DFT results

In the lab, K3Ta2AsS11 (Cc) shows a volume of 24.22 Å³/atom (100 K, diffraction). PBE gives monoclinic K3Ta2AsS11 (Cc) an average volume per atom of 26.8 Å³/atom. As measured, CaCO3 (Pnma) has a = 5.742, b = 4.963, c = 7.968 Å (diffraction, on the paper's own axes). r2SCAN+D3 gives aragonite calcium carbonate (Pnma) a unit-cell parameter a of 5.657 Å, a lattice constant b of 4.941 Å and a c of 7.910 Å. r2SCAN predicts that orthorhombic rhenium boride Re3B (Cmcm) (remark: from a calculation that gave no moduli) has a single-crystal elastic constant C11 of 619 GPa, a single-crystal elastic constant C12 of 280 GPa, a single-crystal elastic constant C13 of 278 GPa, a single-crystal elastic constant C33 of 595 GPa, a single-crystal elastic constant C44 of -19.0 GPa and a single-crystal elastic constant C66 of 242 GPa. MS2 predicts that cubic PtCu3 intermetallic (Pm-3m) has an average volume per atom of 12.3 Å³/atom. Experiment gives PbSe (Fm-3m) a refractive index of 4.624 (at 1060 nm). r2SCAN+rVV10 with independent particles and G0W0's gap gives rock-salt lead(II) selenide (at the r2SCAN+rVV10 geometry) (remark: at long wavelengths) an optical refractive index of 4.00 and a birefringence Δn of 0.000. When NaF (Fm-3m) is measured, a = 4.58 Å (fcc, 0 K, extrapolated from room temperature to static limit, zero-point motion removed). vdW-DF3-opt2 predicts that B1 sodium fluoride has a unit-cell parameter a of 4.628 Å. When Cu3Au (Pm-3m) is measured, the C11 is 190.7 GPa (single crystal) and the C12 is 138.3 GPa (fcc, single crystal, ordered). When Cu3Au (fcc, Fm-3m) is measured, the Young's modulus is 114.74 GPa (polycrystal). vdW-DF2 gives L12 Cu3Au (Pm-3m) a G_iso of 23.3 GPa, an isotropic Young's modulus of 64.7 GPa, a polycrystalline Poisson's ratio ν of 0.388, a single-crystal elastic constant C11 of 115 GPa, a single-crystal elastic constant C12 of 87.2 GPa and a single-crystal elastic constant C13 of 87.2 GPa. PBE0 gives hexagonal vanadium disilicide a total magnetic moment per atom of 0.08 Bohr magnetons per atom.